First-principles data

orthorhombic scandium aluminum indium nitride (Sc$_{4}$AlInN$_{6}$) (Pmmn, No. 59), (2,2) superlattice by PBE => volumetric mass density 4.944 g/cm^3, average nearest-neighbor distance 2.178 angstrom, unit-cell parameter a 4.531 angstrom, b-axis lattice constant 9.438 angstrom, c-axis length 6.371 angstrom, mean interatomic distance between indium and its 6 nearest neighbouring atoms 2.290 angstrom
rhombohedral NaNbO$_{3}$ (R3c, No. 161) by PBE => volumetric mass density 4.413 g/cm^3, average nearest-neighbor distance 2.003 angstrom, unit-cell parameter a 5.544 angstrom, c-axis length 13.90 angstrom, mean interatomic distance between sodium and its 6 nearest neighbouring atoms 2.499 angstrom [measured: a = 5.481, c = 13.685 Å (12 K, neutron powder diffraction); NaNbO3 (orthorhombic, Pbcm): density = 4.55 g/cm³]
monoclinic zirconium tantalum titanium silicide (Zr$_{2}$TaTiSi$_{4}$) (Pm, No. 6), (1,1) superlattice by PBEsol => volumetric mass density 6.793 g/cm^3, average nearest-neighbor distance 2.529 angstrom, unit-cell parameter a 5.139 angstrom, b-axis lattice constant 3.723 angstrom, c-axis length 6.691 angstrom, conventional unit cell angle β 90.05 degrees
monoclinic Cd$_{2}$MgZnSeTe$_{3}$ (Pm, No. 6), (1,1) superlattice by PBE => volumetric mass density 4.994 g/cm^3, average nearest-neighbor distance 2.674 angstrom, unit-cell parameter a 6.353 angstrom, b-axis lattice constant 4.506 angstrom, c-axis length 9.016 angstrom, conventional unit cell angle β 90.07 degrees
orthorhombic YTaSiGe (Pmc2$_{1}$, No. 26), (1,1) superlattice by r²SCAN => volumetric mass density 8.390 g/cm^3, average nearest-neighbor distance 2.620 angstrom, unit-cell parameter a 3.843 angstrom, b-axis lattice constant 5.413 angstrom, c-axis length 7.051 angstrom, mean interatomic distance between silicon and its 2 nearest neighbouring atoms 2.508 angstrom
orthorhombic lithium barium sodium silicide (Li$_{4}$BaNaSi$_{2}$) (Pmm2, No. 25), (1,1) superlattice by PBE => volumetric mass density 2.217 g/cm^3, average nearest-neighbor distance 2.801 angstrom, unit-cell parameter a 4.537 angstrom, b-axis lattice constant 6.410 angstrom, c-axis length 6.290 angstrom, mean interatomic distance between barium and its 12 nearest neighbouring atoms 3.478 angstrom
trigonal aluminum gallium nitride (AlGaN$_{2}$) (P-3m1, No. 164), (4,4) superlattice by PBE => volumetric mass density 4.772 g/cm^3, average nearest-neighbor distance 1.915 angstrom, unit-cell parameter a 3.316 angstrom, c-axis length 18.23 angstrom, mean interatomic distance between aluminum and its 5 nearest neighbouring atoms 2.001 angstrom, mean interatomic distance between gallium and its 5 nearest neighbouring atoms 2.120 angstrom
tetragonal MoWGe$_{2}$Si$_{2}$ (P4mm, No. 99), (1,1) superlattice by PBE => volumetric mass density 9.178 g/cm^3, average nearest-neighbor distance 2.643 angstrom, unit-cell parameter a 3.282 angstrom, c-axis length 8.082 angstrom, mean interatomic distance between molybdenum and its 10 nearest neighbouring atoms 2.677 angstrom, mean interatomic distance between tungsten and its 10 nearest neighbouring atoms 2.684 angstrom
BiFeO3 (R3c) by PBEsol (remark: not the ground state) => volumetric mass density 9.022 g/cm^3, average nearest-neighbor distance 2.030 angstrom, unit-cell parameter a 5.459 angstrom, c-axis length 13.38 angstrom, mean interatomic distance between iron and its 6 nearest neighbouring atoms 1.964 angstrom [measured: density = 8.38 g/cm³ (bulk), a = 5.58, c = 13.874 Å (rhombohedral R3c, powder, XRD Rietveld)]
Sn2Ge2SSeTe2 (Pm), 4:4 superlattice by r2SCAN+rVV10 => volumetric mass density 5.649 g/cm^3, average nearest-neighbor distance 2.687 angstrom, unit-cell parameter a 4.711 angstrom, b-axis lattice constant 4.071 angstrom, c-axis length 22.95 angstrom, conventional unit cell angle β 90.40 degrees
rhombohedral ScYInGaN$_{4}$ (R-3m, No. 166), (2,2) superlattice by PBEsol => volumetric mass density 6.563 g/cm^3, average nearest-neighbor distance 2.251 angstrom, unit-cell parameter a 3.243 angstrom, c-axis length 62.41 angstrom, mean interatomic distance between indium and its 6 nearest neighbouring atoms 2.322 angstrom, mean interatomic distance between yttrium and its 6 nearest neighbouring atoms 2.350 angstrom
monoclinic Hf$_{2}$Ti$_{2}$CN (P2, No. 3), (2,2) superlattice by PBEsol => volumetric mass density 9.285 g/cm^3, average nearest-neighbor distance 2.132 angstrom, unit-cell parameter a 5.489 angstrom, b-axis lattice constant 6.115 angstrom, c-axis length 5.502 angstrom, conventional unit cell angle β 112.0 degrees
hexagonal MoTeSe (P6$_{3}$mc, No. 186) by rev-vdW-DF2 => volumetric mass density 7.310 g/cm^3, average nearest-neighbor distance 2.612 angstrom, unit-cell parameter a 3.424 angstrom, c-axis length 13.53 angstrom, mean interatomic distance between molybdenum and its 6 nearest neighbouring atoms 2.642 angstrom
orthorhombic Co-Pt-Ni compound Co$_{2}$Pt$_{3}$Ni$_{3}$ (Pmmm, No. 47) by PBEsol => volumetric mass density 14.84 g/cm^3, average nearest-neighbor distance 2.542 angstrom, unit-cell parameter a 3.605 angstrom, b-axis lattice constant 3.697 angstrom, c-axis length 7.383 angstrom, mean interatomic distance between cobalt and its 12 nearest neighbouring atoms 2.592 angstrom
tetragonal ruthenium zinc tin germanide (Ru$_{4}$Zn$_{2}$SnGe) (P4/mmm, No. 123), (3,3) superlattice by r²SCAN => volumetric mass density 10.60 g/cm^3, average nearest-neighbor distance 2.623 angstrom, unit-cell parameter a 3.061 angstrom, c-axis length 36.42 angstrom, mean interatomic distance between germanium and its 8 nearest neighbouring atoms 2.580 angstrom, mean interatomic distance between tin and its 8 nearest neighbouring atoms 2.707 angstrom
NbMoNi6 (P21/m), 2 + 2 superlattice by PBE => volumetric mass density 9.260 g/cm^3, average nearest-neighbor distance 2.511 angstrom, unit-cell parameter a 4.497 angstrom, b-axis lattice constant 4.250 angstrom, c-axis length 10.15 angstrom, conventional unit cell angle β 90.01 degrees
NaBiTeSe (P3m1), 1 + 1 superlattice by PBE => volumetric mass density 4.819 g/cm^3, average nearest-neighbor distance 2.896 angstrom, unit-cell parameter a 5.102 angstrom, c-axis length 6.704 angstrom, mean interatomic distance between tellurium and its 4 nearest neighbouring atoms 2.934 angstrom, mean interatomic distance between selenium and its 4 nearest neighbouring atoms 2.995 angstrom
orthorhombic Pd-Rh compound PdRh (Pmmm, No. 47), (3,3) superlattice by PBE => volumetric mass density 11.86 g/cm^3, average nearest-neighbor distance 2.695 angstrom, unit-cell parameter a 2.742 angstrom, b-axis lattice constant 3.866 angstrom, c-axis length 8.295 angstrom, mean interatomic distance between palladium and its 12 nearest neighbouring atoms 2.765 angstrom
cubic SrTiO$_{3}$ (Pm-3m, No. 221) by r²SCAN => volumetric mass density 5.084 g/cm^3, average nearest-neighbor distance 2.119 angstrom, unit-cell parameter a 3.913 angstrom, mean interatomic distance between strontium and its 12 nearest neighbouring atoms 2.767 angstrom [measured: density = 5.13 g/cm³ (synthetic), a = 3.905 Å (cubic perovskite, single crystal, XRD)]
tetragonal K$_{2}$Cu$_{2}$MnCdS$_{4}$ (P-4m2, No. 115), (1,1) superlattice by PBEsol => volumetric mass density 4.037 g/cm^3, average nearest-neighbor distance 2.629 angstrom, unit-cell parameter a 3.943 angstrom, c-axis length 13.25 angstrom, mean interatomic distance between manganese and its 4 nearest neighbouring atoms 2.396 angstrom, mean interatomic distance between cadmium and its 4 nearest neighbouring atoms 2.509 angstrom
NbWSeSTe2 (P3m1), 2:2 superlattice by PBE+D3(BJ) => volumetric mass density 8.133 g/cm^3, average nearest-neighbor distance 2.589 angstrom, unit-cell parameter a 3.422 angstrom, c-axis length 25.89 angstrom, mean interatomic distance between sulfur and its 3 nearest neighbouring atoms 2.448 angstrom, mean interatomic distance between selenium and its 3 nearest neighbouring atoms 2.562 angstrom
orthorhombic ZrNbHfCN$_{2}$ (Pmmn, No. 59), (2,2) superlattice by PBE => volumetric mass density 9.448 g/cm^3, average nearest-neighbor distance 2.239 angstrom, unit-cell parameter a 3.225 angstrom, b-axis lattice constant 13.65 angstrom, c-axis length 6.428 angstrom, mean interatomic distance between niobium and its 6 nearest neighbouring atoms 2.266 angstrom
orthorhombic hafnium zirconium titanium germanide (HfZrTi$_{2}$Ge$_{4}$) (Pmm2, No. 25), (1,1) superlattice by PBEsol => volumetric mass density 7.988 g/cm^3, average nearest-neighbor distance 2.685 angstrom, unit-cell parameter a 3.802 angstrom, b-axis lattice constant 7.584 angstrom, c-axis length 4.729 angstrom, mean interatomic distance between zirconium and its 12 nearest neighbouring atoms 2.921 angstrom
tetragonal Sr$_{2}$CuO$_{2}$Te (P4/mmm, No. 123) by PBE => volumetric mass density 5.492 g/cm^3, average nearest-neighbor distance 2.462 angstrom, unit-cell parameter a 4.033 angstrom, c-axis length 7.408 angstrom, mean interatomic distance between strontium and its 4 nearest neighbouring atoms 2.602 angstrom